First-principles data

- orthorhombic La2Rh3Si5 in Ibam, orthorhombic: r2SCAN+rVV10 crystal elongation from the Wulff construction 1.08, particle flatness (Wulff model) 1.02, dominant facet family's share of the equilibrium crystal shape (ECS) area 21 %, average surface energy of the equilibrium crystal shape 1.625 J/m2, 5 nm particle formation energy -0.786 eV/atom, particle sphericity from the Wulff construction 0.95
- rhombohedral LuFe2Co in R-3m, rhombohedral: r2SCAN G-modulus 70 GPa, Young modulus 178 GPa
- Cd4BeTe5 in I-4, (132) surface: band alignment in G0W0 (on r2SCAN's bands) ionisation potential of the most stable crystal face from one-shot GW 6.33 eV, E_vac − E_CBM (G_0W_0) 4.10 eV
- tetragonal LaSbOSe2 in P4/nmm, tetragonal: rev-vdW-DF2 enthalpy of formation -1.75 eV/atom
- orthorhombic Mg33Pt16Sn15 in Fmm2, orthorhombic, spin-paired calculation: r2SCAN volume 19.5 Å^3/atom
- PbSb2O6-type strontium metaantimonate: the study of doping limits (r2SCAN, against HSE06's band edges) lowest Fermi level attainable by p-type doping, referenced to the VBM 1.14 eV, n-type doping limit below the conduction band minimum -0.84 eV
- orthorhombic Sm3GaO6 in Cmc2_1, orthorhombic: r2SCAN volume 14.2 Å^3/atom [experimental value: volume 14.28 Å³/atom (diffraction)]
- tetragonal MnTaO4 in I4_1md, tetragonal: HSE06 magnetization M 0.00 μB/atom
- orthorhombic YGeSi(041) slab in Cmcm, orthorhombic: r2SCAN specific surface energy 0.79 J/m2
- YNi2Ge2 in I4/mmm: r2SCAN theoretical density 7.34 g cm⁻³, E_hull (compound itself excluded from the hull) -44 meV atom⁻¹, cohesive energy (E_coh) 4.95 eV/atom, electronic DOS g(E_F) 0.61 per eV per atom
- tetragonal Ti4O5(001) slab in I4/m, tetragonal: r2SCAN hydrogen adsorption energy calculated with the r²SCAN functional -0.19 eV
- tetragonal Zn2SnSiAs4 in I-4, tetragonal: r2SCAN+rVV10 relative area of the {001} form in the equilibrium morphology 0.0 %
- tetragonal Sr3Ga2O6(101) slab in I4/mmm, tetragonal: the study of adsorption in HSE06+D4 (starting from r2SCAN's structures) HSE06-D4 E_ad of F 0.487 eV
- tetragonal SmTiGe in P4/nmm, tetragonal: r2SCAN bulk modulus B 84 GPa
- Ca2Mg(CO3)3 in P-3c1: HSE06 theoretical minimum direct energy gap 7.44 eV
- wurtzite cadmium telluride, lead-for-tellurium substitution: the study of a defect (r2SCAN+rVV10, against HSE06's band edges) formation energy of the defect with the Fermi level at mid-gap, under growth conditions that favour it 2.07 eV